Calculated properties

According to r²SCAN+rVV10, a 2D sheet of WNbS₄ (Cm, No. 8) (3-layer stack) has a near-Fermi-level density of states (DOS, window half-width ≈ 0.2 eV) of 0.436 states/eV per atom.
Experiment gives SiSe2 (Ibam) a = 5.76, b = 6.03, c = 9.76 Å (diffraction, on the paper's own axes) and a density of 3.65 g/cm³. According to PBE+D3(BJ), SiSe2 (Ibam) has a unit-cell edge length a of 5.857 angstrom, a unit-cell edge length b of 9.490 angstrom, a c lattice constant of 5.838 angstrom, a crystallographic density Dx of 3.808 g/cm^3, a mean nearest-neighbour (NN) spacing of 2.295 angstrom and a mean nearest-neighbour (NN) distance of silicon for a coordination number of 4 of 2.295 angstrom.
According to DFT (PBEsol), H substituting for O (site 3 of 5) in SiO2 (C2) (1 in 16) has a cell spin magnetic moment of 1 μ_B.
According to DFT-LDA, I incorporated on the S sublattice (site 1 of 5) in CdMg₄S₅ (R3m, No. 160) (20% I substitution) (remark: doubtful) has a cell spin magnetic moment of 0.168 μ_B and a maximum site-projected spin moment of 0.015 μ_B.
According to PBE+D3(BJ), Al2GaB3N3P3 (P31m) has a mean atomic volume of 11.5 Å3/atom.
According to hybrid DFT (HSE06), a neutral W antisite on the Se site in W₂S₃Se (P3m1, No. 156) (cell size N_atoms = 24) has a cell spin magnetic moment of 2 μ_B and a maximum site-projected spin moment of 1.720 μ_B.
At the PET-OMat-S (machine-learned potential) level, HgCsSbS₃ (Cmc2₁, No. 36) shows a mean atomic volume of 31.6 Å3/atom.
At the DFT (PBEsol) level, Bi incorporated on the Te sublattice (site 2 of 3) in HgCd₅S₃Te₃ (P3m1, No. 156) (1 of 9 replaced) shows a unit-cell edge length a of 4.330 angstrom, a c lattice constant of 21.63 angstrom, a ⟨dNN⟩ (dopant site, 4-fold coordination) of 2.811 angstrom and a change in cell volume per atom of 0.235 %.
At the DFT (PBEsol) level, a neutral O monovacancy (site 4 of 8) in Mo₂GaLiO₈ (P1̄, No. 2) (pure-element reservoirs, 24-atom supercell) shows a defect formation energy of 4.42 eV.
At the DFT (PBEsol) level, orthorhombic perovskite ZrSrO₃ (Pnma, No. 62) shows a calculated bandgap of 3.76 eV.
According to DFT (PBE), the SnPb₄SeTe₄(112̄0) surface (R3m, No. 160) (film thickness 6.9 Å) has a calculated smallest direct gap of 0.573 eV.
According to DFT (PBEsol), ScMg₂ (P6₃/mmc, No. 194) has a near-Fermi-level density of states (DOS, window half-width ≈ 0.2 eV) of 1.104 states/eV per atom.